Simulation summary

Sn [Pm-3m], at 0.5 GPa | WC | computed electronic band gap: 0.00 eV [measured: Sn (α, Fd-3m) at ambient pressure: band gap = 0.0 eV (300 K)]
4H-SiC, P63mc symmetry prior to optimization | GGA-PBEsol (remark: doubtful: it includes the strain energy of another functional's geometry) | formation enthalpy: -0.27 eV per atom [measured: formation enthalpy = -66.6 kJ/mol (4H)]
Ga4N [Pm-3m, #221] | PET-OMat-S (machine-learned potential) (remark: without LO-TO splitting) | ω_max(Γ): 204 cm-1
α-quartz SiO2 [P3121, #152], (0001)-plane biaxial strain: -2.4% | r²SCAN (remark: doubtful) | hole effective mass (harmonic mean over directions): 3.410 mₑ
tsumgallite (HGaO2) | GGA-PBEsol | lowest zone-centre optic mode frequency (negative when imaginary): 107.5 cm-1 | average ε_∞: 3.789 | n_∞ (orientational average): 1.946 [measured: refractive index = 1.84 (orthorhombic)]
δ-TaN | r2SCAN+SOC | average volume per atom: 10.6 Å^3/atom [measured: TaN (P6/mmm): volume = 11.28 Å³/atom (diffraction)]
CuCo2MnGe2 [P-3m1] | GGA-PBEsol | length of lattice vector a: 4.020 Å | unit-cell parameter c: 5.130 Å | theoretical density: 8.824 g/cm3 | nearest-neighbor distance averaged over all atoms: 2.405 Å | minimum first-shell distance around Co: 2.324 Å | longest Co bond length in the first coordination shell: 2.679 Å
SiGe [Pmma, #51], -3% (010) biaxial strain, out-of-plane dimension fixed | rSCAN | lowest zone-centre optic mode frequency (negative when imaginary): 98.19 cm-1